{"compound": "Sb1 Te4 V1", "space_group": "Pmn2_1", "system": "-2% biaxial strain in the (001) plane", "method": "PBE+D3(BJ)", "distance from Te to its farthest first-shell neighbor [Å]": 3.271}
{"compound": "Ga2 In2 P3 Sb1", "space_group": "Amm2", "system": "Pm order", "method": "PBEsol", "total energy with respect to the Amm2-ordered phase [meV/atom]": 4.079}
{"compound": "Cs2 F6 Pd1", "space_group": "Fm-3m", "method": "r2SCAN", "remark": "doubtful", "hole eff. mass (directional harmonic avg.) [m₀]": 5.689}
{"compound": "Ge3 Si5", "space_group": "R3m", "method": "HSE06", "calculated electronic band gap [eV]": 1.13}
{"compound": "Ge2 N4 Si1", "space_group": "Cc", "method": "LDA", "remark": "doubtful: it includes the strain energy of another functional's geometry", "enthalpy of formation [eV/atom]": -0.68}
{"compound": "rock-salt CsF", "method": "PBE", "volume per atom [Å^3/atom]": 28.6, "experiment": "volume 27.11 Å³/atom (diffraction)"}
{"compound": "Au2 Ni1 Pt1", "space_group": "P2/m", "method": "PBE", "remark": "doubtful", "enthalpy of formation [eV/atom]": 0.12}
{"compound": "FeSi-type RuSi", "method": "LDA", "Hill shear modulus [GPa]": 111.5, "polycrystalline Young's modulus (Hill) [GPa]": 289.2, "elastic stiffness constant C11 [GPa]": 334.8, "elastic stiffness constant C12 [GPa]": 188.9, "elastic stiffness constant C44 [GPa]": 148.2}
{"compound": "Ba2 Cu1 O6 Te1", "space_group": "I4/m", "system": "on the lattice of Sr2CuTeO6", "method": "SevenNet-0 (machine-learned potential)", "Hill shear modulus [GPa]": 50.16, "polycrystalline Young's modulus (Hill) [GPa]": 134.5, "elastic stiffness constant C11 [GPa]": 293.1, "elastic stiffness constant C12 [GPa]": 118.7, "elastic stiffness constant C13 [GPa]": 125.2, "elastic stiffness constant C33 [GPa]": 120.4}
{"compound": "Ga1 In3 Te4", "space_group": "I422", "system": "+3% biaxial strain in the (001) plane", "method": "PBE", "volume per atom [Å^3/atom]": 33.5}
{"compound": "Ca1 Hf2 O6 Pb1", "space_group": "Amm2", "method": "MACE-MPA-0 (machine-learned potential)", "remark": "without LO-TO splitting", "top zone-centre optical mode [cm-1]": 748}
{"compound": "ZnCd3O4", "space_group": "P-43m", "system": "-1% biaxial strain in the (111) plane", "method": "PET-OMat-S (machine-learned potential)", "total energy per atom referenced to zero strain [meV/atom]": 1.545, "average in-plane stress (tensile positive) [GPa]": -1.551}
{"compound": "Sn2Si7C", "space_group": "P1", "system": "+2.4% biaxial strain in the (001) plane, other dimensions held", "method": "PBEsol", "remark": "doubtful: it relaxed to a cell whose proportions differ from the given one's by over 8%", "total energy per atom referenced to zero strain [meV/atom]": 13.03, "average in-plane stress (tensile positive) [GPa]": 4.221}
{"compound": "IrMnO4", "space_group": "Cmmm", "method": "rSCAN", "remark": "not the ground state; doubtful", "calculated electronic band gap [eV]": 0.00}
{"compound": "Ge2 Hf1 Mg1 O5", "space_group": "P3m1", "method": "r2SCAN+rVV10", "average electron effective mass [m₀]": 0.67}
{"compound": "Cd2 O6 Si1 Sn1", "space_group": "R3", "method": "PBEsol", "remark": "doubtful", "hole eff. mass (directional harmonic avg.) [m₀]": 2.540}